DFT results

compound & space group & case & functional & remark & result & measured \\
\hline
ceria (CeO2) & Fm-3m & at 4 GPa & rev-vdW-DF2 & - & volume 13.3 Å³ per atom & CeO2 (Fm-3m) at ambient pressure: volume 13.20 Å³/atom (diffraction) \\
MoWC$_2$ & P$\bar{6}$m2, No. 187 & - & GGA-PBEsol & - & theoretical band gap 0.00 eV & band gap 0 eV (hexagonal, a metal, no gap) \\
cubic CsGeBr$_3$ & Pm$\bar{3}$m, No. 221 & - & GGA-PBE & - & volume 35.3 Å³ per atom & - \\
graphite (C) & P6$_3$/mmc, No. 194 & +1% (0001) biaxial strain & rev-vdW-DF2 & - & volume 8.8 Å³ per atom & unstrained C (P63/mmc): volume 8.82 Å³/atom (diffraction) \\
Mg$_2$CaAs$_2$ & P$\bar{3}$m1, No. 164 & pressure: 3 GPa & GGA-PBEsol & without LO-TO splitting & top optical phonon 296 cm⁻¹ & - \\
wurtzite GaN & P6$_3$mc, No. 186 & uniaxial strain ∥ [0001]: -3% & LDA & - & theoretical smallest direct gap 2.223 eV & unstrained GaN (P63mc): band gap 3.34 eV \\
SnPb$_2$S$_3$ & P$\bar{3}$m1, No. 164 & - & GGA-PBEsol & without LO-TO splitting & top optical phonon 235 cm⁻¹ & - \\
SnSi$_3$ & P$\bar{4}$m2, No. 115 & uniaxial strain ∥ [100]: -0.8% & r²SCAN & - & lattice constant c 5.768 Å; density 3.620 g/cm³; mean distance to the nearest neighbour 2.433 Å; shortest distance from Si to its first shell of neighbours 2.389 Å; longest distance from Si to its first shell of neighbours 2.561 Å; mean transverse strain 0.165 % & - \\